* Al2Se3 in Imm2: DFT (r2SCAN) calculated band gap 2.0 eV [observed: Al2Se3 (α): band gap = 3.1 eV]
* MgLaCu2 in Fm-3m, +1.2% biaxial strain parallel to (111): hybrid DFT (HSE06) calculated band gap 0.0 eV
* ordered CdGeP0.5Sb0.5As in C2: hybrid DFT (HSE06) calculated band gap 0.5 eV
* RbBiS2 in R3m: evGW0@r2SCAN calculated band gap 2.3 eV [observed: RbBiS2 (R-3m): band gap = 1.36 eV (300 K, thermal gap)]
* HfSeH2 in R3m, in the unit cell of HfSH2: hybrid DFT (HSE06) calculated band gap 1.0 eV
* ordered Mg0.5Hg0.5S in Cm: GLLB-SC calculated band gap 2.9 eV
* Li2TlAsSe4 in I-42m, in the unit cell of Li2TlAsS4: optB86b-vdW calculated band gap 0.5 eV
* Cs2OsO2F4 in C2/m, -1.2% uniaxial strain along [001]: DFT (r2SCAN) calculated band gap 1.7 eV
* GeF4 in I-43m: r2SCAN+rVV10+SOC calculated band gap 6.3 eV
* Zn2PbO4 in Fd-3m, in the unit cell of Ni2PbO4: WC calculated band gap 0.0 eV
* ordered Ga0.75Al0.25P0.25As0.75 in Pmm2, biaxially strained by +1.5% in the (001) plane, cell otherwise fixed: hybrid DFT (HSE06) calculated band gap 1.7 eV
* ordered In0.5Ga0.5AlO3 in R-3, +0.5% [0001] uniaxial strain: HISS calculated band gap 6.1 eV